{"compound": "behierite (BTaO4)", "method": "SCAN", "remark": "doubtful: it includes the strain energy of another functional's geometry", "formation energy [eV atom⁻¹]": -3.0}
{"compound": "ordered Ge1.5Si1.5N4", "space_group": "Cc, No. 9", "method": "PET-OMat-S+D3(BJ) (machine-learned potential)", "formation energy [eV atom⁻¹]": -0.7}
{"compound": "TaTi3Si4", "space_group": "Pmmm, No. 47", "method": "rSCAN", "remark": "doubtful: it includes the strain energy of another functional's geometry", "formation energy [eV atom⁻¹]": -0.5}
{"compound": "Ga10AlInP10As2", "space_group": "P1, No. 1", "method": "r2SCAN", "formation energy [eV atom⁻¹]": -0.3}
{"compound": "Si5C3SnGe", "space_group": "Cm, No. 8", "method": "LDA", "remark": "doubtful: it includes the strain energy of another functional's geometry", "formation energy [eV atom⁻¹]": 0.2}
{"compound": "CoPtGeSi", "space_group": "P21, No. 4", "method": "MACE-MPA-0 (machine-learned potential)", "formation energy [eV atom⁻¹]": -0.3}
{"compound": "cubic GeTe", "space_group": "Fm-3m, No. 225", "method": "LDA", "remark": "doubtful: it includes the strain energy of another functional's geometry", "formation energy [eV atom⁻¹]": -0.1, "measured": "GeTe (R3m): formation enthalpy -49.5 kJ/mol (powder, 298 K)"}
{"compound": "YAlIn2N4", "space_group": "Cmmm, No. 65", "method": "LDA", "remark": "doubtful: it includes the strain energy of another functional's geometry", "formation energy [eV atom⁻¹]": -0.8}
{"compound": "SnGeSi6O16", "space_group": "Immm", "method": "PBEsol", "formation energy [eV atom⁻¹]": -2.5}
{"compound": "K3AuO", "space_group": "Pm-3m, No. 221", "method": "LAK", "formation energy [eV atom⁻¹]": -1.0}
{"compound": "PbSi3C3Sn", "space_group": "Pm, No. 6", "method": "PBE", "formation energy [eV atom⁻¹]": 0.3}
{"compound": "Cs2PbSnI6", "space_group": "P4/mmm", "method": "PBEsol", "formation energy [eV atom⁻¹]": -1.2}
{"compound": "WSSe", "space_group": "P-3m1, No. 164", "method": "PBE", "remark": "doubtful: it includes the strain energy of another functional's geometry", "formation energy [eV atom⁻¹]": -0.7}
{"compound": "Al6O", "space_group": "R-3m, No. 166", "method": "r2SCAN", "formation energy [eV atom⁻¹]": -0.5}
{"compound": "Cs4Sn3PbBr12", "space_group": "Im-3m, No. 229", "method": "r2SCAN", "formation energy [eV atom⁻¹]": -1.5}
{"compound": "zinc-blende GaSb", "space_group": "F-43m", "method": "LDA", "formation energy [eV atom⁻¹]": -0.1, "measured": "formation enthalpy -41.8 kJ/mol, or -0.217 eV/atom (298 K)"}
{"compound": "HfZrNbTe6", "space_group": "Cm, No. 8", "system": "sheet, layer count 1", "method": "PET-MAD-S 1.6 (machine-learned potential)", "remark": "doubtful: it includes the strain energy of another functional's geometry", "formation energy [eV atom⁻¹]": -0.8}
{"compound": "Ga2B2N2SbAs", "space_group": "Pm, No. 6", "method": "MACE-MPA-0 (machine-learned potential)", "formation energy [eV atom⁻¹]": 0.0}
{"compound": "ScSnSbTe4", "space_group": "R3m, No. 160", "method": "PET-MAD-S 1.6 (machine-learned potential)", "remark": "doubtful: it includes the strain energy of another functional's geometry", "formation energy [eV atom⁻¹]": -0.6}
{"compound": "orthorhombic NiGe", "space_group": "Pnma, No. 62", "method": "r2SCAN", "remark": "doubtful: it includes the strain energy of another functional's geometry", "formation energy [eV atom⁻¹]": -0.3}
{"compound": "ordered Hf0.5Ti0.5Si", "space_group": "P21/m, No. 11", "method": "PBE", "formation energy [eV atom⁻¹]": -0.8}
{"compound": "LiBeP", "space_group": "P4/nmm, No. 129", "method": "PBE", "formation energy [eV atom⁻¹]": -0.6}
{"compound": "GeHf4SnN8", "space_group": "Pm, No. 6", "method": "r2SCAN", "remark": "doubtful: it includes the strain energy of another functional's geometry", "formation energy [eV atom⁻¹]": -1.1}
{"compound": "HfZrGe2O8", "space_group": "I-4, No. 82", "method": "PBEsol", "remark": "doubtful: it includes the strain energy of another functional's geometry", "formation energy [eV atom⁻¹]": -2.7}